Calculated properties

compound & symmetry & case & method & remark & computed energy gap [eV] & measured \\
\hline
Cu2ZnSiS2Se2 & P1 & - & mBJ & - & 1.6 & - \\
ZrTiPdIn(110) & P4mm & 12.8 Å film & HSEsol & - & 0.0 & - \\
AlB$_{2}$As$_{2}$Sb & P3m1 & - & r2SCANh & - & 1.0 & - \\
Ti$_{4}$Rh$_{5}$Al(110) & P4/mmm & 6.2 Å film & DFT-PBEsol & - & 0.0 & - \\
Pt$_{7}$Ni$_{2}$ & - & (11$\bar{2}$0) slab, about 7 Å thick ({211} on the underlying cubic axes), with Au for the outermost Pt & HSEsol & - & 0.0 & - \\
IrI₃ & C2/m & - & RS-DDH+SOC & - & 2.2 & band gap 1.49 eV (powder, 295 K, diffuse reflectance) \\
Ba$_{2}$In$_{2}$O$_{5}$(001) & C2/m & 17.8 Å film & SCAN+rVV10 & - & 1.5 & Ba2In2O5 (Ima2): optical gap 2.94 eV (at an unstated temperature, by diffuse reflectance spectroscopy, on a polycrystal) \\
Ir2Si & Pnma & (010) surface, 8.0 Å film & hybrid DFT (HSE06) & - & 0.0 & - \\
Ca3PdIn3Ge2 & P-62m & (10-10) surface, 12.6 Å film & DFT (r2SCAN) & - & 0.0 & - \\
Ti3Nb3GeSi2 & P-62m & (10-10) surface, 17.7 Å film & DFT (r2SCAN) & - & 0.0 & - \\
Sc$_{2}$PdCu$_{2}$ & P4/mbm & - & HSEsol & - & 0.0 & - \\
Ti2MoAl & P4/mmm & (110) surface, 13.7 Å film & HSEsol+SOC & - & 0.0 & - \\
VSnO2 & R-3m & (11-20) surface, 7.6 Å film & DFT-PBEsol & doubtful & 0.0 & - \\
Sc$_{2}$BiSbO$_{8}$ & Cmmm & - & DFT (LDA) & - & 0.6 & - \\
HfB & Cmcm & - & HISS & - & 0.0 & HfB (cubic, Fm-3m): band gap 0 eV (a metal, no gap) \\
Ca$_{2}$MgAsSb & Cmc2$_{1}$ & - & hybrid DFT (HSE06) & - & 1.7 & - \\
Ca$_{2}$Pb$_{3}$As$_{3}$O$_{12}$Br & P6$_{3}$/m & - & GW (G0W0 from r2SCAN) & - & 5.0 & - \\
PdCu$_{8}$ & - & (100) slab, about 12 Å thick ({110} on the underlying cubic axes), with Au for the outermost Cu & hybrid DFT (HSE06) & - & 0.0 & - \\
Rb$_{4}$Cd$_{4}$O$_{2}$SeS$_{3}$ & P1 & - & DFT (r2SCAN) & - & 2.0 & - \\
In$_{2}$GaAl$_{2}$As$_{5}$(100) & C2 & 18.5 Å film & DFT (r2SCAN) & - & 1.3 & - \\
CdCl2 & R-3m & - & DFT (LDA) & - & 3.1 & band gap 6.4 eV (single crystal, near-normal-incidence reflectance) \\
BaAg$_{4}$As$_{2}$(001) & P4$_{2}$/mnm & 4.3 Å film & HISS & - & 1.6 & - \\
BaPdO$_{3}$(11$\bar{2}$0) & P6$_{3}$mc & 8.5 Å film & hybrid DFT (HSE06) & - & 2.8 & - \\
LaZrTe3 & C2/m & (001) surface, 9.4 Å film & HSE12s & - & 0.0 & - \\
Hf$_{6}$AgSb$_{2}$ & - & (10$\bar{1}$0) slab, about 13 Å thick (on the ordered crystal's own axes), with Ti for the outermost Hf & HSEsol & - & 0.0 & - \\
Nb$_{6}$Mo$_{5}$Cu(001) & Immm & 20.2 Å film & hybrid DFT (HSE06) & - & 0.0 & - \\
Mg$_{4}$Ag$_{5}$Zn & P4/mmm & - & hybrid DFT (HSE06) & - & 0.0 & - \\
Cs₄TeSSe₄ & Cm & - & hybrid DFT (HSE06) & - & 1.9 & - \\
Cs$_{4}$HgP$_{2}$(11$\bar{2}$0) & R$\bar{3}$m & 9.2 Å film & hybrid DFT (HSE06) & - & 0.8 & - \\
Mg2Zn2S3Te & Cm & (010) surface, 6.0 Å film & DFT (r2SCAN) & - & 3.0 & - \\
CrFeSb$_{4}$(110) & P2/m & 11.1 Å film & DFT (r2SCAN) & - & 0.0 & - \\
CaAgTeCl & C2/m & - & rev-vdW-DF2 & - & 1.6 & - \\